## sulvanite Cu$_{3}$VS$_{4}$ in P$\bar{4}$3m
revPBE+D3 results
remark: without LO-TO splitting
highest phonon wavenumber at q = 0 (without LO–TO splitting): 439 cm-1

## orthorhombic europium trifluoride
r2SCAN+rVV10 results
E$_{f}$: -4.06 eV atom⁻¹
observed: formation enthalpy = -1584 kJ/mol

## tetragonal titanium dodecaberyllide
MS2 results
bulk modulus: 130 GPa
observed: bulk modulus = 134 GPa (298 K, adiabatic)

## β-RuP4 in P-1
LAK results
E$_{f}$: -0.48 eV atom⁻¹

## alpha-quartz-type gallium orthoarsenate
r2SCANh results
theoretical direct band gap: 5.27 eV

## antifluorite dimagnesium plumbide
revPBE+D3 results
modulus of elasticity in shear (isotropic): 27.6 GPa
isotropic Young's modulus: 67.9 GPa
polycrystalline Poisson's ratio ν: 0.231
C$_{11}$: 72.3 GPa
C$_{12}$: 27.0 GPa
C$_{13}$: 27.0 GPa
observed: shear modulus = 28.4 GPa (Voigt average from measured stiffnesses), Young's modulus = 68.2 GPa, Poisson's ratio = 0.21, C11 = 71.7 GPa, C12 = 22.1 GPa

## fluorite calcium difluoride
HSE06 results
cell volume per atom: 13.6 A^3/atom
observed: volume = 13.50 Å³/atom (100 K, diffraction)

## D03 Fe$_{3}$Ga
OFR2 results
cell volume per atom: 11.6 A^3/atom
observed: Fe3Ga (Pm-3m): volume = 12.67 Å³/atom (diffraction)

## hcp zirconium
revTPSS results
unit-cell edge length a: 3.207 angstrom
c lattice constant: 5.136 angstrom
observed: a = 3.231, c = 5.148 Å

## γ-cuprous bromide
r²SCAN results
remark: without LO-TO splitting
highest phonon wavenumber at q = 0 (without LO–TO splitting): 132 cm-1
observed: highest zone-centre phonon = 135 cm⁻¹ (77 K, inelastic neutron scattering)

## AlB2-type magnesium diboride in P6/mmm
optB88-vdW results
unit-cell edge length a: 3.074 angstrom
c lattice constant: 3.512 angstrom
observed: a = 3.083, c = 3.521 Å

## TbB4 in P4/mbm
HSEsol results
E$_{f}$: -0.67 eV atom⁻¹